{"formula": "Mg2HgZnTe4", "sg": "Pmm2", "case": "+1.6% biaxial strain in the (100) plane", "xc": "PBEsol", "volume [Å^3/atom]": 32.8}
{"formula": "C15 Cr2Zr", "experimental value": "volume = 15.65 Å³/atom (diffraction)", "xc": "r²SCAN", "volume [Å^3/atom]": 15.0}
{"formula": "YTa3Al8", "sg": "R3m", "xc": "PBEsol", "lowest zone-center optical phonon frequency (negative if imaginary) [1/cm]": 92.56, "basal-plane ρ_e-ph at 300 K [uOhm cm]": 54.55, "ρ_c (phonon-limited, 300 K) [uOhm cm]": 60.75, "EPC constant λ": 0.590, "electron mean free path at 300 K [nm]": 4.645}
{"formula": "InAuAg2", "sg": "P4/mmm", "xc": "HSE06", "near-Fermi-level density of states (DOS, window half-width ≈ 0.2 eV) [states/eV per atom]": 0.224, "average Fermi velocity [10⁵ m/s]": 14.26, "Voigt–Reuss–Hill shear modulus [GPa]": 18.06, "polycrystalline Young's modulus (Hill) [GPa]": 50.95, "C11 [GPa]": 107.7, "C12 [GPa]": 101.5}
{"formula": "InGa2AlO6", "sg": "R-3", "case": "+1.5% biaxial strain in the (0001) plane, other dimensions held", "xc": "HSE06", "calculated minimum vertical band gap [eV]": 4.245}
{"formula": "ZnMo4C2P", "sg": "P-6m2", "case": "in the Nb4ZnC2P lattice", "xc": "r²SCAN", "⟨d_NN⟩ [Å]": 2.298, "⟨d⟩ from the Mo site to its 3 NNs [Å]": 2.174}
{"formula": "InAuYLi", "sg": "F-43m", "xc": "MS-B86bl", "enthalpy of formation [eV per atom]": -0.73}
{"formula": "CrTi2", "sg": "Cmcm", "xc": "r²SCAN", "volume [Å^3/atom]": 15.1}
{"formula": "CsCl-type CoSi", "sg": "Pm-3m", "xc": "PBEsol", "near-Fermi-level density of states (DOS, window half-width ≈ 0.2 eV) [states/eV per atom]": 0.903, "average Fermi velocity [10⁵ m/s]": 2.575, "spin polarization ratio near the Fermi energy [%]": -53.08, "maximum spin magnetic moment on a single atom [μ_B]": 0.476, "energy difference ΔE with respect to the P213 phase [meV atom⁻¹]": 204.5}
{"formula": "GaAlPSb", "sg": "Pmc21", "xc": "AM05", "volume [Å^3/atom]": 24.4}
{"formula": "InScC", "sg": "R-3m", "case": "in the ScInO lattice", "xc": "WC", "calculated E_gap [eV]": 0.00}
{"formula": "Al2Te3", "sg": "Cc", "case": "pressurized to 0.5 GPa", "experimental value": "Al2Te3 (hexagonal, P63mc) at ambient pressure: density = 4.5 g/cm³", "xc": "r²SCAN", "unit-cell edge length a [Å]": 7.281, "lattice parameter b [Å]": 12.77, "length of lattice vector c [Å]": 7.252, "calculated density [g cm⁻³]": 4.538, "⟨d_NN⟩ [Å]": 2.594, "shortest Al nearest-neighbour distance [Å]": 2.547}
{"formula": "Cr2Co", "sg": "Fd-3m", "xc": "r²SCAN", "volume [Å^3/atom]": 11.2}
{"formula": "Ag2LuLiP2", "sg": "P-3m1", "xc": "PBEsol", "enthalpy of formation [eV per atom]": -0.63}
{"formula": "Ca2AlNO2", "sg": "Cmc21", "xc": "r2SCAN+D3(BJ)", "volume [Å^3/atom]": 14.4}
{"formula": "Fe2YP2", "sg": "I4/mmm", "case": "in the YRu2P2 lattice", "xc": "HSE06", "remark": "without LO-TO splitting", "top zone-centre optical mode [1/cm]": 341}
{"formula": "La6SbAs3Se2", "sg": "C2", "case": "in the Y6SbAs3Se2 lattice", "xc": "PBEsol", "remark": "without LO-TO splitting", "top zone-centre optical mode [1/cm]": 236}
{"formula": "delafossite GaCuO2", "experimental value": "highest zone-centre phonon = 729 cm⁻¹ (rhombohedral delafossite, Raman spectroscopy)", "xc": "HISS", "remark": "without LO-TO splitting", "top zone-centre optical mode [1/cm]": 762}
{"formula": "Sn2Ge7Si3", "sg": "P3m1", "xc": "PET-OMat-S (machine-learned potential)", "enthalpy of formation [eV per atom]": 0.07}
{"formula": "NaClF6", "sg": "R-3", "xc": "PBEsol+D3(BJ)", "hole effective mass m_h* harmonically averaged over directions [m_0]": 1.749, "Voigt–Reuss–Hill shear modulus [GPa]": 5.65, "polycrystalline Young's modulus (Hill) [GPa]": 15.61, "C11 [GPa]": 23.15, "C12 [GPa]": 16.98}
{"formula": "PtRh2W3", "sg": "P3m1", "xc": "PBEsol", "remark": "without LO-TO splitting", "top zone-centre optical mode [1/cm]": 228}
{"formula": "beta-As2Te3", "experimental value": "As2Te3 (C2/m): band gap = 1.0 eV (298 K)", "xc": "HISS", "calculated E_gap [eV]": 0.59}
{"formula": "ScCdAgSe3", "sg": "Cm", "xc": "r²SCAN", "volume [Å^3/atom]": 28.1}
{"formula": "ZrRuAu2", "sg": "P4/mmm", "xc": "PBEsol", "bulk elastic modulus [GPa]": 203}